Calculated properties

With rigid-ion Morse (force field), we obtain for GeO8Si2Sn (No. 71) a volume per atom of 9.5 Å³ per atom.
Calculations on AlCo8Ta3 (No. 160) (at 10 GPa) with DFT (PBE) yield a DOS within ~0.4 eV of E_F of 1.278 states/eV per atom, a degree of spin polarisation around E_F of -16.08 % and a largest local magnetic moment (spin contribution) of 0.381 μ_B.
Calculations on rock-salt CdTe (Fm-3m) with MS2 yield a DOS within ~0.2 eV of E_F of 0.401 states/eV per atom and an average v_F of 5.407 10⁵ m/s.
Calculations on L12 AlCu3 with DFT-LDA yield a DOS within ~0.2 eV of E_F of 0.299 states/eV per atom and an average v_F of 10.50 10⁵ m/s.
Calculations on F6WZn (No. 148) with DFT (PBE) yield a ΔH_f of -2.21 eV atom⁻¹.
When unstrained WO3 (P21/c) is measured, the band gap is 2.6 eV (bulk). Calculations on WO3 (P4/nmm) (-0.75% biaxial strain in the (001) plane) with HSE06@PBE yield a computed band-gap energy of 2.22 eV.
Calculations on AlAs3Lu2 (No. 187) with PET-OMat-S (machine-learned potential) yield a ΔH_f of -0.86 eV atom⁻¹.
Experiment gives unstrained AlN (P63mc) a band gap of 6.02 eV (298 K, direct). With HSE06 hybrid DFT, we obtain for AlN (aluminum nitride) (-2.25% uniaxial strain along [11-20]) a computed band-gap energy of 5.73 eV.
With PBE+D3(BJ), we obtain for 3R-MoSSe an a-axis length of 3.217 Å, a c-axis length of 18.46 Å, a volumetric mass density of 6.232 g cm⁻³ and a mean nearest-neighbour distance of 2.444 Å.
With revTPSS, we obtain for CsPbI3 (cesium lead iodide) (No. 221) a computed minimum vertical band gap of 1.352 eV.
Calculations on InN2Sc (No. 123) (+1% uniaxial strain along [110]) with LAK (remark: doubtful) yield a direction-averaged hole mass m_h (harmonic mean) of 0.621 mₑ.
Calculations on Si2CGe (P3m1) (+1% biaxial strain in the (0001) plane, other dimensions held) with PET-OMAD-S (machine-learned potential) yield a strain energy of 2.038 meV atom⁻¹ and a mean biaxial stress (tension positive) of 2.151 GPa.
Calculations on Mg4CuS5 (I4/mmm) with DFT (PBE) yield a ΔH_f of -1.18 eV atom⁻¹.
Calculations on Ge3N4 (P31c) with HSE06@PBE yield a computed band-gap energy of 3.68 eV.
Calculations on AlGaN3Sc (No. 156) with DFT (PBE) yield a ΔH_f of -1.00 eV atom⁻¹.
Calculations on Cd2S2SeZn (No. 156) with DFT (PBE) yield a computed minimum vertical band gap of 0.608 eV.
When NaPt2 (Fd-3m) is measured, the volume is 17.45 Å³/atom (diffraction). Calculations on C15 NaPt2 (Fd-3m) with DFT (PBE) yield a volume per atom of 18.1 Å³ per atom.
Calculations on Ge2PbSi (No. 115) with DFT (PBE) (remark: without LO-TO splitting) yield a highest-frequency Γ mode without LO–TO splitting of 339 cm-1.
With DFT (PBEsol), we obtain for Ga2CO (P3m1) (at 7.5 GPa) a DOS within ~0.2 eV of E_F of 0.124 states/eV per atom.
With DFT (PBEsol), we obtain for CHf2N3Nb2 (No. 166) a volume per atom of 11.1 Å³ per atom.
Calculations on HfNbN2 (P-6) with PET-OMat-S (machine-learned potential) yield a K_0 of 254 GPa.
With SevenNet-l3i5+D3(BJ) (machine-learned potential), we obtain for RbAlO2 (rubidium aluminate) (No. 33) (-1% biaxial strain in the (001) plane) (remark: doubtful) a strain energy of 1.844 meV atom⁻¹ and a mean biaxial stress (tension positive) of -1.899 GPa.
When In (I4/mmm) is measured, the volume is 26.14 Å³/atom (diffraction). With DFT-LDA, we obtain for In (I4/mmm) a volume per atom of 24.6 Å³ per atom.
Calculations on CoNiPtRu (No. 99) with DFT (PBEsol) yield a computed band-gap energy of 0.00 eV.